Calculated properties

monoclinic Rh$_{4}$Co (No. 12) | HSE06 hybrid DFT | magnetic moment: 0.5 μB per atom
Fe3GaAl2 (P4/mmm), -3.6% biaxial strain in the (001) plane, other dimensions held | AM05 | magnetic moment: 0.3 μB per atom
monoclinic Cd$_{5}$NiO$_{6}$ (No. 12) | r2SCAN meta-GGA | magnetic moment: 0.2 μB per atom
rhombohedral TaV$_{2}$MoO$_{6}$ (No. 146), at 5 GPa | DFT (PBEsol) (remark: doubtful: it relaxed to a cell whose proportions differ from the given one's by over 8%) | magnetic moment: 0.3 μB per atom
W4TiC5 (P-6m2) | r2SCAN-L | magnetic moment: 0.1 μB per atom
Heusler FeCo2Ge (Fm-3m), -0.8% uniaxial strain along [111] | HSE06 hybrid DFT | magnetic moment: 1.5 μB per atom; vs experiment: unstrained FeCo2Ge (Fm-3m): saturation moment per atom = 1.42 μB (polycrystal, saturation magnetisation at 5 K)
tetragonal ZrCo$_{2}$Sb$_{2}$ (No. 139) | HSE12 (remark: doubtful: it relaxed to a cell whose proportions differ from the given one's by over 8%) | magnetic moment: 0.6 μB per atom
rhombohedral copper chromium diselenide (No. 160) | DFT-LDA | magnetic moment: 0.8 μB per atom
trigonal CsNaMoCl$_{6}$ (No. 149), +2.4% biaxial strain in the (0001) plane | r2SCAN meta-GGA | magnetic moment: 0.2 μB per atom
cubic Ti$_{2}$NiAg (No. 225), on the lattice of Sc2NiAg | DFT-LDA | magnetic moment: 0.0 μB per atom
L10 iron platinum (No. 123), +3% uniaxial strain along [100] | optB88-vdW | magnetic moment: 1.6 μB per atom; vs experiment: unstrained FePt (P4/mmm): net moment = 1.7 μB/atom
orthorhombic Eu$_{2}$CdBi$_{2}$ (No. 36) | DFT (PBEsol) | magnetic moment: 2.8 μB per atom